Within r²SCAN, CuAu$_{3}$Ga$_{2}$Al$_{2}$Te$_{8}$ (space group No. 3) is found to have a net magnetic moment μ of 0.00 μ_B/atom.

Within r2SCAN+rVV10, ZrN (zirconium(III) nitride) (space group No. 194) is found to have a spectral width of the transparent region above the lowest plasmon frequency of 0.00 eV, a spectral bandwidth of optical hyperbolicity of 0.00 eV, a CIELAB chroma C*$_{ab}$ of 16, a L* colour parameter of 87, an a* (CIE 1976 L*a*b*) of -4 and a b* of 15.

Within r²SCAN, LiSi$_{2}$BN$_{4}$ (space group No. 31) is found to have a B$_{0}$ of 239 GPa.

Within r2SCAN+rVV10, for the best-conducting or the mean polarisation, Tl$_{3}$TaS$_{2}$ (space group No. 160) (remark: above a zero of ε1 at 4.73 eV that is too damped to count) is found to have a lowest plasmon energy (best-conducting or mean polarization) of 10.97 eV.

Within r²SCAN, Fe3Co4Ga (space group R-3m) is found to have a rigidity modulus of 115 GPa and an elastic modulus (E) of 292 GPa.

Within r2SCAN, quasi-harmonic to first order, SiOS (space group No. 217) is found to have a r2SCAN-calculated average linear thermal expansivity at T = 300 K of 6.2 ×10⁻⁶ K⁻¹, a r2SCAN average linear TEC in the range 300–1000 K of 7.6 ×10⁻⁶ K⁻¹, an average Grüneisen parameter at 300 K (r2SCAN) of 0.19 and a constant-volume thermal pressure coefficient at 300 K from the r2SCAN functional of 0.22 MPa/K.

Within HSE06+D3, GaS (gallium monosulfide) (space group No. 12) is found to have an enthalpy of formation of -0.73 eV per atom. Experimentally, GaS (P63/mmc) has a formation enthalpy of -194.1 kJ/mol (298 K).

Within Boltzmann equation in r2SCAN, ZnPt2O5 (space group Cc) is found to have a r2SCAN BTE coherent share of κ$_{lat}$ at 300 K of 1.71 %, a ratio of maximum to minimum directional lattice thermal conductivity at 300 K from the Boltzmann transport equation with the r2SCAN functional of 1.46, a r2SCAN BTE phonon thermal conductivity κ$_{ph}$ in the direction of poorest heat conduction at 300 K of 10.04 W/m·K, a mean ratio of phonon line width to phonon frequency at 300 K (DFT-BTE, r2SCAN) of 1.24 % and a lattice thermal conductivity (κ$_{xx}$ + κ$_{yy}$ + κ$_{zz}$)/3 at 300 K in r2SCAN of 12.3 W/m·K.

Within r2SCAN+U, TlPbCuSiO$_{4}$ (space group No. 14) is found to have a net magnetic moment μ of 0.00 μ_B/atom.

Ba2Ru3O9 (space group I23) was studied in r²SCAN, where its max. atomic moment equals 1.29 Bohr magnetons, its net magnetization equals 0.00 T, its abs(P(E$_{F}$)) equals 0.00 % and its E(lowest non-FM order) − E(FM) equals -112 meV per magnetic atom.

Within r2SCAN+rVV10, Sr$_{3}$NdO$_{4}$ (space group No. 221) is found to have a spectral width of the transparent region above the lowest plasmon frequency of 2.71 eV, a spectral bandwidth of optical hyperbolicity of 0.00 eV, a CIELAB chroma C*$_{ab}$ of 69, a L* colour parameter of 46, an a* (CIE 1976 L*a*b*) of 38 and a b* of 57.

Within r2SCAN+rVV10, BaSr$_{2}$CaSnSeS$_{4}$ (space group No. 1) is found to have an enthalpy of formation of -2.02 eV per atom.

Rb$_{4}$Au$_{7}$Sn$_{2}$ (space group No. 166) was studied in r²SCAN, where its smallest principal value of the phonon-limited resistivity tensor at 300 K equals 61.23 μΩ-cm, its ratio of the largest to the smallest principal resistivity equals 1.83, its phonon-limited resistivity at 77 K from the Ziman formula (r2SCAN) equals 20.26 μΩ-cm, its phonon-limited (1/ρ)(dρ/dT) at T = 300 K from r2SCAN equals 0.339 % per K, its Drude momentum relaxation time at T = 300 K calculated with r²SCAN equals 9.5 fs and its unscreened plasma frequency ω$_{p}$ from the r²SCAN functional equals 2.42 eV.

LaMoO$_{4}$ (space group No. 15) was studied in Boltzmann equation in r2SCAN+U (remark: without scattering by spins), where its ratio of κ$_{ph}$ along the most conductive direction to that along the least conductive (300 K, Boltzmann equation, r²SCAN+U) equals 1.35, its lowest directional κ$_{L}$ at 300 K (r2SCAN+U, phonon BTE) equals 2.58 W/m·K and its r2SCAN+U direction-averaged lattice thermal conductivity κ$_{L}$ at 300 K equals 3.06 W/m·K.

Within r²SCAN, Sc3TaN4 (space group Pm-3m) is found to have a theoretical E$_{g}$ of 0.00 eV.

Within r²SCAN, the (110) face of VH (vanadium monohydride) (space group No. 66) (alternative slab cut) is found to have a surface energy of 2.33 J/m^2.

MgN$_{2}$ (space group No. 166) (spin-orbit: if heavy) was studied in linear response in r2SCAN, where its EPC constant λ equals 0.55.

MgFeGe(PO4)3 (space group R3c) was studied in r2SCAN+U, where its theoretical E$_{g}$ equals 3.26 eV.

Bi2HfO4F2 (space group I4/mmm) (wavelength: 248, thickness: 2000, diameter: 80, bias: 5, gap: HSE06, bands: semilocal) was studied in a photodiode's simulation (drift-diffusion, with HSE06's gap and AMSET on r2SCAN's bands), where its photodiode f$_{3dB}$ equals 1.93 GHz, its photodiode quantum efficiency (QE) at 248 nm equals 100 %, its η × f$_{3dB}$ equals 1.93 GHz and its saturation current density J$_{sat}$ equals 780.3 A/cm².

CdSb$_{2}$Se$_{2}$S$_{2}$ (space group No. 62) was studied in r2SCAN+D4, where its theoretical minimum vertical gap between the valence and conduction bands equals 1.22 eV.

Within r²SCAN, Li4CuAl4Si3 (space group P-43m) is found to have a spectral bandwidth of optical hyperbolicity of 0.00 eV, a CIELAB chroma C*$_{ab}$ of 22, a L* colour parameter of 58, an a* (CIE 1976 L*a*b*) of 20, a b* of -7 and a lowest principal plasma energy of 4.64 eV.

HgPt2Se2S2 (space group P2/m) was studied in r2SCAN+rVV10, where its enthalpy of formation equals -0.36 eV per atom.

Sc$_{2}$Te$_{3}$ (scandium sesquitelluride) (space group No. 10) was studied in rev-vdW-DF2, where its mean atomic volume equals 29.3 A^3/atom. When Sc2Te3 (Fddd) is measured, the volume is 29.41 Å³/atom (298 K, diffraction).

CrNbO$_{4}$ (chromium orthoniobate) (space group No. 65) was studied in a learned potential, harmonic, on a structure that the potential relaxed and DFT didn't, where its frequency of the softest zone-centre optic mode with a machine-learning interatomic potential (negative when imaginary) equals -106 1/cm, its highest zone-centre mode wavenumber from an ML force field neglecting LO/TO splitting equals 824 1/cm, its lowest phonon frequency at cell-doubling wavevectors from a machine-learning potential (negative if imaginary) equals -95 1/cm, its frequency of the most unstable phonon mode with a machine-learned interatomic potential (negative, or 0 if all modes are stable) equals -106 1/cm and its phonon ω$_{max}$ (MLIP) equals 834 1/cm.

SnSbSeSF (space group No. 12) was studied in HSE06+D3, where its high-frequency dielectric constant equals 9.64, its wavenumber of the lowest optical phonon at the Γ point equals 22 1/cm, its highest optical phonon frequency for q → 0 including the nonanalytic term equals 368 1/cm and its in-plane birefringence Δn equals 0.707.

Within Boltzmann equation in r2SCAN, Sr$_{4}$PbO$_{5}$ (space group No. 79) (temperature: 300) is found to have a mean fractional phonon linewidth ⟨Γ/ω⟩ at T = 300 K from r²SCAN of 8.6 %.

Pa$_{2}$U$_{2}$C$_{3}$ (space group No. 12) was studied in r²SCAN, where its max. atomic moment equals 1.32 Bohr magnetons, its net magnetization equals 0.00 T, its abs(P(E$_{F}$)) equals 0.00 % and its E(lowest non-FM order) − E(FM) equals -59 meV per magnetic atom.

AgInSnSe$_{4}$ (space group No. 82) was studied in r2SCAN+rVV10, where its B$_{0}$ equals 33 GPa.

LaZnPO (space group P4/nmm) was studied in HSE, where its theoretical minimum vertical gap between the valence and conduction bands equals 1.48 eV, its crystallographic density D$_{x}$ equals 5.74 g/cm^3 and its energy above the convex hull of competing phases equals -102 meV/atom. When it is measured, the band gap is 1.5 eV (approximate).

Within G₀W₀@r2SCAN, double perovskite neodymium magnesium titanate (remark: 4f levels left out) is found to have a theoretical G0W0 direct quasiparticle gap of 5.68 eV.

Within r²SCAN, Ca8Mg2NiPt (space group P-4m2) is found to have a mean atomic volume of 30.9 A^3/atom.

Within HSE, ordered Sb$_{2}$Se$_{2.25}$S$_{0.75}$ (space group No. 2) is found to have a theoretical E$_{g}$ of 1.48 eV.